compound, symmetry, system, theory, remark, static ε_r, experimental value
AlN, F-43m, -, LDA, -, 8.3, "AlN (F-43m): static permittivity 8.07 (film, from the ellipsometric dielectric function)"
Cs3NbO8, I-42m, -, PBEsol, -, 9.6, -
macedonite (O3PbTi), -, at a pressure of 7.5 GPa, PBEsol, -, 403.9, "O3PbTi (P4mm) at ambient pressure: static permittivity 200 (ceramic, approximate)"
BrHgPSr, Pmm2, -, PBE+D3(BJ), doubtful, 13.0, -
GeO8Si2Ti, P-1, -, PBEsol, -, 35.5, -
wurtzite CdTe, P63mc, -, PBE, doubtful, 12.5, "CdTe (zincblende, F-43m): static permittivity 10.2 (300 K)"
Cl2Zn, R-3m, -, PBE+D3(BJ), -, 9.3, -
GaN4Y3, P3m1, -, PBE, doubtful, 15.1, -
CeO3Sr, P3m1, -1% isotropic strain within the (0001) plane, PBE, -, 25.8, -
tetragonal AlH4Na, -, -4.5% isotropic strain within the (001) plane, PBE, -, 10.1, -
TiSiO4, Cmmm, -, PBEsol, doubtful, 105.1, "Ti0.5Si0.5O2 (alloy): static permittivity 23 (sol-gel film calcined at 600 C, 0.5 kHz to 13 MHz, approximate)"
Ca2H3O6P, P-62m, -, PBEsol, doubtful, 13.5, -
AlO3Y, R-3c, "+1.12% shear, axes [0001] and [1-100]", PBEsol, -, 55.3, "unstrained AlO3Y (phase not stated): static permittivity 16 (77 K, at 10 GHz)"
ordered Sn0.5Ge0.5O2, Pnc2, -, PBE, doubtful, 17.0, -
sinoite (N2OSi2), -, uniaxially strained by +1% along [001], PBEsol, -, 6.2, "N2OSi2 (Cmc21): static permittivity 6.1 (ceramic, sintered with lithium oxide additive)"
CdBr2, P63mc, -, PBE+D3(BJ), -, 8.2, "CdBr2 (C19, R-3m): static permittivity 8.6"